Task: estimate the MACE-MPA-0 (machine-learned potential) result for PbGeSi in No. 156.
Answer: cell volume per atom 28 Å³ per atom

Q: What does r2SCAN give for In2SbAs in I-42m?
A: The cell volume per atom is 32 Å³ per atom.

Q: What does r2SCAN give for Na2TaNbO6 in No. 25?
A: The cell volume per atom is 12 Å³ per atom.

Q: What does LDA give for Pb3HfNb2O9 in No. 65 (ε_biax = +1% in the (100) plane)?
A: The cell volume per atom is 13 Å³ per atom.

Q: What does PBEsol give for Ta2O5 in No. 65 (ε_biax = +0.8% in the (001) plane)?
A: The cell volume per atom is 14 Å³ per atom.
As measured, unstrained Ta2O5 (Pmmm) has a volume of 12.73 Å³/atom (diffraction).

Task: estimate the PBE result for Ba3SnTi2O9 in P4/mmm (-0.8% uniaxial strain along [001]).
Answer: cell volume per atom 14 Å³ per atom

Q: What does PBEsol give for LaGaPb in No. 194?
A: The cell volume per atom is 27 Å³ per atom.

Task: estimate the PET-OMat-S (machine-learned potential) result for Sc5YN6 in No. 12 (under uniaxial strain of +3% in the [100] direction).
Answer: cell volume per atom 12 Å³ per atom